1. tetragonal Li3MgRe2Pd18 intermetallic (I4mm): DFT-HSE06 (remark: doubtful: it includes the strain energy of another functional's geometry) E_form -0.2 eV/atom
2. rhombohedral Zn3InAlSe6 (zinc indium aluminum selenide) (R3): DFT-PBEsol (remark: doubtful) average electronic part of the relative permittivity 7.264, directionally averaged long-wavelength refractive index 2.695
3. orthorhombic SiTe (silicon monotelluride) (Imma): rev-vdW-DF2 near-Fermi-level density of states (DOS, window half-width ≈ 0.2 eV) 0.180 states/eV per atom, average electron speed at the Fermi level 3.628 10⁵ m/s
4. monoclinic As4Te5 (P21/m): HSE06+D3 mean Te-site bond distance (CN = 2) 2.602 Å
5. rhombohedral Ga6PAs5 (R3): PET-MAD-S 1.6 (machine-learned potential) C44 34.44 GPa, isotropic Poisson ratio (VRH) 0.238, empirically estimated Vickers hardness 6.301 GPa, longitudinal sound velocity vl (polycrystalline) 4.881 km/s, polycrystalline transverse sound velocity 2.862 km/s, θD from the mean sound velocity 335.2 K
6. orthorhombic Al2GaPAs2 (Imm2): DFT (LDA) (remark: doubtful: the differences between the cells may be largely numerical noise or rounding) conduction-band effective mass 0.32 m0
7. monoclinic ZrMoSn2S8 (zirconium molybdenum tin sulfide) (C2/m): PET-MAD-S 1.6 (machine-learned potential) bulk modulus 39 GPa
8. orthorhombic In2STe2 (Imm2): DFT-r2SCAN E_form -0.5 eV/atom
9. LaFeNb2O7Br (P4/mmm): DFT-PBEsol near-Fermi-level density of states (DOS, window half-width ≈ 0.4 eV) 0.251 states/eV per atom, spin polarisation near the Fermi level -74.13 %, maximum atom-resolved spin moment 3.565 Bohr magnetons
10. rhombohedral Cd3Sn2SSe4 (R3m), with the lattice vectors of Cd3Zn2SSe4: DFT-HSE06 calculated band-gap energy 0.4 eV
11. trigonal Na2SnF6 (sodium hexafluorostannate) (P-31m): DFT-HSE06 calculated minimum direct energy gap 7.574 eV
12. monoclinic C6H4N2Se (P21/c), P = 6 GPa: r²SCAN+D3(BJ) volume per atom 9 Å^3/atom; vs measured: C6H4N2Se (P21/c) at ambient pressure: volume = 12.63 Å³/atom (291 K, diffraction)